Simulation summary

formula & space group & system & theory & computed band gap E$_{g}$ [eV] & observed \\
\hline
MgZn3O4 & I4/mmm & - & HSE & 3.13 & Mg0.25Zn0.75O (alloy, wurtzite, P63mc): band gap 3.8 eV (film, 300 K, optical absorption) \\
Pd3Zn2Al2 & R-3m & (10-11) surface, 10.8 Å film & mTASK & 0.00 & - \\